Computed values

formula	symmetry	system	functional	remark	result	observed
MoSSe	#8	-	HSE06+D3(BJ)	-	mean atomic volume 17.7 Å³/atom	-
Sn2Ge4Si3C3	P1	-	HSE	-	mean atomic volume 18.0 Å³/atom	-
Ti₂K₂F₄Br₃Cl	#107	-	SevenNet-0 (machine-learned potential)	-	isotropic shear modulus μ (Hill approximation) 19.39 GPa; aggregate Young's modulus Y (VRH) 49.90 GPa; highest zone-center phonon frequency of the computed cell 396.5 cm^-1; alloy formation enthalpy from the P4/mmm parent compounds KTiF₂Cl₂ and KTiF₂Br₂ 0.151 meV atom⁻¹; VRH Poisson's ratio 0.287; polycrystalline longitudinal sound velocity 4.552 km s⁻¹	-
TiO2-II	Pbcn	+1.2% uniaxial strain along [010]	mBEEF	-	mean atomic volume 10.3 Å³/atom	unstrained TiO2 (P42/mnm): volume = 10.41 Å³/atom (diffraction)
TiAl	Pmma	-	DFT-LDA	doubtful: it includes the strain energy of another functional's geometry	formation energy -0.39 eV per atom	TiAl (P4/mmm): formation enthalpy = -72.7 kJ/mol
NiGeSb	#166	-	GGA-PBEsol	-	DOS within ~0.2 eV of EF 0.337 states/eV per atom; C11 128.4 GPa; C12 55.67 GPa; C13 43.96 GPa; C33 68.98 GPa; C44 -0.17 GPa	-
AuPS₂	#6	(100) biaxial strain, ε = -1%	PET-MAD-S 1.6+D3(BJ) (machine-learned potential)	-	mean atomic volume 21.9 Å³/atom	-
AgCuBeGeS₄	#82	-	MACE-MPA-0 (machine-learned potential)	without LO-TO splitting	highest phonon wavenumber at q = 0 (without LO–TO splitting) 481 cm^-1	-
Ga₂InY₃La₃Ge₃	#5	+3% equibiaxial strain in (001), other strain components zero	r²SCAN	-	frequency of the lowest Γ-point optical mode (negative values denote imaginary frequencies) 63.69 cm^-1	-
Cs2Na2Mg4Sb3As	I4mm	-	r²SCAN	-	theoretical energy band gap 1.11 eV	-
Fr3LuF6	I4/m	-	r²SCAN	without LO-TO splitting	highest phonon wavenumber at q = 0 (without LO–TO splitting) 475 cm^-1	-
VB₂F₈	#12	-	rVV10	-	magnetic moment per atom 0.27 Bohr magnetons per atom	-
InYS₃	#62	-	r2SCAN+D3(BJ)-ATM	without LO-TO splitting	highest phonon wavenumber at q = 0 (without LO–TO splitting) 336 cm^-1	-
Al₂Ga₂TeS₃Se₂	#1	-	GW (G0W0@r2SCAN)	-	theoretical energy band gap 3.25 eV	-
BiTi₂	#139	(100) biaxial strain, ε = +3%	GGA-PBEsol	-	mean atomic volume 19.9 Å³/atom	-
VB	#62	cell parameters taken from MnB	GGA-PBEsol	-	frequency of the lowest Γ-point optical mode (negative values denote imaginary frequencies) 320.4 cm^-1	-